Calculated properties

Task: estimate the GGA-PBE result for HfMnSi₂ [Immm].
Answer: E_f -0.67 eV per atom

Q: What does r²SCAN give for a 2D sheet of Hf₂S₄Se₃TeTi₂ (uniaxially strained by -0.75% along a shortest lattice vector)?
A: The resulting in-plane strain in the transverse direction is 0.151 %.

Task: estimate the PET-OMAD-S (machine-learned potential) result for Si₂Sn [I-4m2] (-1.5% biaxial strain parallel to (001)).
Answer: volume per atom 24.0 Å³ per atom

Q: What does DFT-LDA give for Fe₃Pt [R-3m]?
A: The volume per atom is 12.2 Å³ per atom.
In the lab, Fe3Pt (Pm-3m) shows a volume of 14.49 Å³/atom (diffraction).

Q: What does GGA-PBEsol give for Ba₂O₆SnTi [P4/mmm] (+2% (110) biaxial strain, out-of-plane dimension fixed)?
A: The electron effective mass is 0.39 m₀.

Q: What does GGA-PBE give for Li₇O₆Ta [R3] (remark: doubtful: it includes the strain energy of another functional's geometry)?
A: The E_f is -2.17 eV per atom.

Task: estimate the PET-MAD-S 1.6 (machine-learned potential) result for ZrMo3N4 [P2/m].
Answer: E_f -0.78 eV per atom

Q: What does PET-OMat-S (machine-learned potential) give for Hf₂N₅NbTi₂ [I4mm]?
A: The volume per atom is 10.8 Å³ per atom.

Q: What does r2SCAN0 give for CZr [F-43m] (constrained to the SnC lattice)?
A: The calculated minimum direct energy gap is 1.649 eV.

Q: What does PBE+U give for Cs3MnF5 [P4/mbm]?
A: The largest local spin magnetic moment μ_spin is 4.610 μB.

Q: What does DFT-LDA give for Cd₃SeTe₃Zn [R3m] (pressure: 1 GPa)?
A: The calculated band gap is 0.19 eV.

Q: What does MACE-MPA-0 (machine-learned potential) give for rock-salt InP [Fm-3m]?
A: The longitudinal wave velocity of the polycrystalline aggregate is 4.763 km/s, the isotropic aggregate VS is 2.526 km/s and the θD from the mean sound velocity is 304.2 K.
Measurements on InP (F-43m) find a longitudinal speed of sound of 4.99 km/s, a transverse speed of sound of 3.1 km/s and a Debye temperature of 422 K (300 K, calorimetric).

Task: estimate the PET-MAD-S 1.6 (machine-learned potential) result for AlAs₃In₂ [I-4m2].
Answer: shear modulus (VRH average) 29.96 GPa, Young's modulus (Voigt–Reuss–Hill average) 77.17 GPa, C11 105.9 GPa, C12 28.15 GPa, C13 47.69 GPa and C33 87.20 GPa

Q: What does r²SCAN give for AuBi₂Cu₅Sn₄ [Cm] (-0.75% biaxial strain parallel to (001))?
A: The N(E) within ~0.4 eV of EF is 0.362 states/eV per atom and the avg. in-plane stress (+ = tension) is -1.183 GPa.

Q: What does PBE+D4 give for ordered Cd₀.₅Zn₀.₅O [P3m1] (remark: doubtful: so small a gap may close between the k-points)?
A: The calculated band gap is 0.02 eV.

Task: estimate the GGA-PBEsol result for NbO₁₀TaV₂ [Pm].
Answer: calculated minimum direct energy gap 1.345 eV